Computed values

ruthenium by DFT (PBEsol) → density of states within about 0.2 eV of the Fermi level 0.783 states/eV per atom
ordered FeSn0.5Si0.5 [P-6m2, No. 187], P = 9 GPa by DFT (PBEsol) → change in volume -4.812 %
WMo3Se5Te3 [P3m1] by AM05 (remark: doubtful: it includes the strain energy of another functional's geometry) → formation energy -0.46 eV/atom
SnZnO2 [P3m1] by PBE+D3(BJ) → formation energy -1.18 eV/atom
Mo2SiGe3 [Pm], at 15 GPa by PW91 → volume 14.6 Å³/atom
ordered Cd0.2Zn0.8S0.8Te0.1Se0.1 [Pm, No. 6], +1.5% strain along [100], no Poisson relaxation by PET-OMat-S (machine-learned potential) → energy relative to the unstrained cell 1.479 meV/atom, uniaxial stress, positive in tension 1.382 GPa
InAl5P6 [Cm, No. 8] by DFT-LDA → calculated smallest direct gap 1.736 eV
Mg2Hg2OF6 [Pmmn, No. 59] by SevenNet-l3i5 (machine-learned potential) (remark: without LO-TO splitting) → highest zone-center phonon frequency 519 cm-1
Na6CSe [Pmmm, No. 47] by PET-OMAD-S (machine-learned potential) → volume 28.2 Å³/atom
FeNi2ZnAl2 [Pm, No. 6], -1% [001] uniaxial strain by DFT (PBE) → net magnetic moment 0.05 μB/atom
cadmium bromide, sheet, with the lattice vectors of HgBr2 by HSE06@PBE → calculated smallest direct gap 4.288 eV
CrTiCN [Cm], +1.2% biaxial strain in the (001) plane by DFT (PBEsol) → net magnetic moment 0.00 μB/atom
antifluorite Li2Te [Fm-3m], +0.75% uniaxial strain along [001] by DFT (PBE) → energy relative to the unstrained cell 0.127 meV/atom, uniaxial stress, positive in tension 0.294 GPa
orthorhombic tridymite (SiO2) [C2221], -1% biaxial strain in the (001) plane by HSE06@PBE → calculated smallest direct gap 7.471 eV; vs lab value: unstrained SiO2 (P42/mnm): optical gap 8.75 eV (single crystal, 290 K, optical absorption threshold)
ordered Ga1.5Al0.5O3 [Cm, No. 8], -1.5% [001] uniaxial strain by DFT (PBE) → mean electron effective mass 0.28 m_e
ZrAlC2 [P4/mmm, No. 123] by DFT (PBE) → elastic constant C13 114.5 GPa, elastic constant C33 302.9 GPa, elastic constant C44 84.51 GPa, Poisson's ratio (Hill average) 0.273, longitudinal speed of sound in a polycrystal 8.011 km/s, transverse speed of sound in a polycrystal 4.475 km/s
MnGaTaO5 [C2/c, No. 15] by PBE+U → largest spin moment on one atom 4.650 μB
InGaO3 [R32, No. 155], ε_biax = -1.5% in the (0001) plane by DFT (PBE) → lattice constant a 5.265 Å, lattice constant c 14.31 Å, density 6.744 g/cm³, mean distance to the nearest neighbour 2.044 Å, shortest distance from O to its first shell of neighbours 1.991 Å, longest distance from O to its first shell of neighbours 2.100 Å
cadmium indium selenide [I-42m, No. 121] by MACE-MPA-0 (machine-learned potential) → volume 30.6 Å³/atom
LaNbS4 [I-4m2, No. 119] by DFT (PBEsol) → formation energy -1.17 eV/atom
FeOCl-type zirconium nitride iodide by LDA (VWN) → hole mass (harmonic mean over directions) 0.361 m_e
Ag2Cu2PF [P4mm, No. 99], P = 10 GPa by r2SCAN meta-GGA → calculated band gap 0.00 eV
rutile germanium dioxide by PW91 → calculated smallest direct gap 1.175 eV; vs lab value: band gap 4.68 eV (rutile)
YNbPt2 [Amm2] by DFT (PBEsol) → density 12.63 g/cm³, mean distance to the nearest neighbour 2.757 Å, lattice constant a 4.321 Å, lattice constant b 3.374 Å, lattice constant c 10.31 Å, mean distance from the Nb site to its 7 nearest neighbours 2.819 Å
V2AlSn2 [Cmce, No. 64] by DFT (PBE) → volume 17.9 Å³/atom
Au3Cu3Sn2 [R-3m, No. 166] by MACE-MPA-0 (machine-learned potential) (remark: without LO-TO splitting) → highest zone-center phonon frequency 140 cm-1
tantalum arsenide [P63/mmc, No. 194] by PET-OMat-S (machine-learned potential) → shear modulus (Hill average) 100.5 GPa, Young's modulus (Hill average) 250.9 GPa, energy relative to the I41md structure 110.5 meV/atom
LiAu7O4 [C2/m] by DFT (PBE) → calculated band gap 0.38 eV
Be4CrAl [P-3m1] by DFT (PBE) → volume 9.5 Å³/atom
Pb5ZrV4O15 [Pmm2, No. 25] by PBE+U → largest spin moment on one atom 1.040 μB
Bi2Se [P-3m1], +3.6% uniaxial strain along [11-20], other dimensions held by PBE+D3 (remark: doubtful) → density of states within about 0.4 eV of the Fermi level 0.520 states/eV per atom, energy relative to the unstrained cell 7.438 meV/atom
SiC3 [Imm2, No. 44], +3% strain along [100], no Poisson relaxation by DFT (PBEsol) (remark: doubtful) → mean electron effective mass 0.45 m_e